Computed values

* C3H9ClSi (space group P21/m, no. 11), at 1.5 GPa: PET-OMat-S+D3(BJ) (machine-learned potential) volume 9.5 Å³ per atom [measured: C3H9ClSi (P21/m) at ambient pressure: volume = 11.72 Å³/atom (157 K, diffraction)]
* HfRh (space group P4/mmm, no. 123), on the lattice of NbRh: DFT-PBEsol N(E) within ~0.2 eV of EF 0.846 states/eV per atom, average electron speed at the Fermi level 6.146 10⁵ m/s
* C6H12N2S4 (space group P-1): DFT (LDA) (remark: doubtful: the gap is so narrow that the bands may be inverted) average electron effective mass 0.42 m_e
* Rb2SnH5F (space group I4mm): hybrid DFT (HSE06) unit cell dimension a 5.937 angstrom, length of lattice vector c 9.194 angstrom, mass per unit volume 3.214 g/cm^3, mean nearest-neighbour distance 2.126 angstrom
* ZrVS2 (space group Pmma, no. 51): DFT (r2SCAN) calculated electronic band gap 0.00 eV
* Cd3Zn2Se2Te3 (space group R3m, no. 160): WC (remark: doubtful: it includes the strain energy of another functional's geometry) enthalpy of formation -0.35 eV atom⁻¹
* Pb4Mg2Se5Te (space group P-3m1, no. 164): hybrid DFT (HSE06) unit cell dimension a 4.244 angstrom, length of lattice vector c 21.01 angstrom, mass per unit volume 7.092 g/cm^3, mean nearest-neighbour distance 2.978 angstrom, shortest Se–neighbor distance in the first coordination shell 2.833 angstrom, longest Se–X distance (X = first-shell neighbor) 3.091 angstrom
* Cu5Co7 (space group P3m1, no. 156): PET-OMat-S (machine-learned potential) (remark: without LO-TO splitting) highest phonon wavenumber at q = 0 (without LO–TO splitting) 273 cm^-1